DFT results

Experiment gives CsBe2BO3F2 (R32) an optical gap of 8.23 eV (UV absorption edge).
Q: What does HSE06@PBE give for CsBe₂BO₃F₂ in R32, #155?
A: The computed widest DOS gap near the Fermi level E_F is 7.663 eV and the computed HOMO-LUMO energy gap ΔE_HL is 7.663 eV.

Task: estimate the DFT (PBE) result for the (112̄0) face of AgAl in R3̄m, #166 (8.7 Å film) (remark: doubtful: it includes the strain energy of another functional's geometry).
Answer: surface energy σ 0.80 J m⁻²

Task: estimate the MACE-MPA-0+D3(BJ) (machine-learned potential) result for Ga₆As₂SbP₃ in Cm, #8.
Answer: arithmetic mean of the Voigt and Reuss shear moduli 36.25 GPa, modulus of elasticity (Hill average) 93.83 GPa, highest zone-center phonon frequency of the computed cell 355.6 cm⁻¹ and enthalpy of mixing ΔH_mix from the Cmc21 end members Ga₃AsSb₂ and Ga₃AsP₂ 19.05 meV per atom

Q: What does DFT (PBE) give for a neutral sulfur-on-platinum antisite defect in a sheet of platinum disulphide (under +2% of biaxial strain in its plane, 36-atom cell)?
A: The IP is 5.60 eV.